Simulation summary

orthorhombic KAlO2 (space group Pbca, #61) by r2SCAN meta-GGA -> formation energy from the elements -2.81 eV per atom; vs expt.: formation enthalpy = -1141 kJ/mol (298 K)
tetragonal RbAsO2 (space group I-4, #82) by r2SCAN meta-GGA -> formation energy from the elements -1.62 eV per atom
trigonal SnBrCl (space group P3m1, #156) by r2SCAN meta-GGA -> formation energy from the elements -0.93 eV per atom
tetragonal CsBaOs4P4 (space group P4/mmm, #123) by r2SCAN meta-GGA -> formation energy from the elements -0.65 eV per atom
orthorhombic Ba3Pd2Bi2S (space group Cmcm, #63) by r2SCAN meta-GGA -> formation energy from the elements -1.04 eV per atom
hexagonal BaAg2Tl (space group P6_3/mmc, #194) by r2SCAN meta-GGA -> formation energy from the elements -0.20 eV per atom
monoclinic OsPTe (space group P2_1/c, #14) by r2SCAN meta-GGA -> formation energy from the elements -0.43 eV per atom
orthorhombic Sr2BeO3 (space group Cmce, #64) by r2SCAN meta-GGA -> formation energy from the elements -2.97 eV per atom
cubic K2UZrO6 (space group Fm-3m, #225) by r2SCAN meta-GGA -> formation energy from the elements -3.12 eV per atom
tetragonal ThGa2 (space group I4_1/amd, #141) by r2SCAN+rVV10 -> formation energy from the elements -0.75 eV per atom; vs expt.: formation enthalpy = -165.3 kJ/mol (298.15 K, high-temperature gallium solution calorimetry)
InI (space group P63/mmc) by HSE06+D3 -> formation energy from the elements -0.39 eV per atom; vs expt.: InI (Cmcm): formation enthalpy = -116.3 kJ/mol (298 K)
LaMg2Pd (space group Cmcm) by r2SCAN meta-GGA -> formation energy from the elements -0.54 eV per atom
orthorhombic KBeF3 (space group Pnma, #62) by r2SCAN+rVV10 -> formation energy from the elements -3.41 eV per atom
SiS2 (space group Pna21) by r2SCAN meta-GGA -> formation energy from the elements -0.71 eV per atom; vs expt.: SiS2 (Ibam): formation enthalpy = -250.6 kJ/mol (298 K)
PbCl2 (space group Fm-3m) by r2SCAN meta-GGA -> formation energy from the elements -1.38 eV per atom; vs expt.: PbCl2 (Pnma): formation enthalpy = -85.6 kcal/mol, or -1.237 eV/atom (298 K)
tetragonal Na4SnSe4 (space group P-42_1c, #114) by r2SCAN+rVV10 -> formation energy from the elements -1.08 eV per atom